Computed values

compound & symmetry & system & method & remark & mean atomic volume [Å^3/atom] & expt. \\
\hline
Pb & Fm-3m & at 1 GPa & PBE & - & 31.1 & Pb (Fm-3m) at ambient pressure: volume 30.33 Å³/atom (diffraction) \\
lithium fluoride & - & - & PBE+D3(BJ) & - & 8.0 & volume 8.17 Å³/atom (diffraction) \\
InVNAs & P3m1 & - & r²SCAN & doubtful & 17.3 & - \\
B2NAs & P-4m2 & at 6 gigapascals & LDA & - & 9.0 & - \\